| Crystal | Space group | Case | measured | Theory | Remark | Result |
|---|---|---|---|---|---|---|
| rhombohedral HoScReOs3 intermetallic | R3m | (0001) surface | - | DFT (r2SCAN) | - | surface energy 2.48 J/m² |
| tetragonal KNiZnGa4 intermetallic | P4/mmm | - | - | DFT (r2SCAN) | - | bulk modulus 45 GPa |
| orthorhombic Ti3CuAu2 intermetallic | Pmma | - | - | DFT (PBEsol) | the magnetic order is undecided | net magnetic moment 0.00 μB per atom |
| monoclinic Al3SbI6 | Cm | beryllium substituting for aluminum | - | the study of a defect (r²SCAN+rVV10, against HSE06's band edges, with one trapped carrier's self-interaction removed) | - | defect's formation energy in mid-gap, under the growth that favours it 0.46 eV |
| La2O2(CN2) | P-3m1 | - | - | DD-RSH-CAM | - | theoretical band gap by DD-RSH-CAM 6.09 eV |
| orthorhombic potassium cadmium vanadium oxide (KCdVO4) | Cmcm | - | KCdVO4 (P21/c): volume 15.03 Å³/atom (293 K, diffraction) | DFT (r2SCAN) | - | volume 14.6 Å³ per atom |
| orthorhombic tantalum nickel arsenide (TaNiAs) | Pnma | (100) surface, nonmagnetic calculation | - | DFT (r2SCAN) | - | surface energy 1.58 J/m² |
| Be3In2Si6O18 | P6/mcc | - | - | DFT (r2SCAN) | - | formation energy -2.82 eV per atom |
| hexagonal Y2O2S | P63/mmc | - | - | DFT (r2SCAN) | - | formation energy -3.50 eV per atom |
| (112) tetragonal Sr3PtBO2N surface | P4/nmm | - | - | r²SCAN+rVV10 | - | surface energy 0.99 J/m² |
| tetragonal NaLi4Ti4Ga6 intermetallic | P4/mmm | nonmagnetic calculation | - | r²SCAN+rVV10 | - | formation energy -0.37 eV per atom |
| tetragonal sodium lithium beryllium oxide (NaLiBe3O4) | I4/m | - | - | DFT (r2SCAN) | - | net magnetic moment 0.00 μB per atom |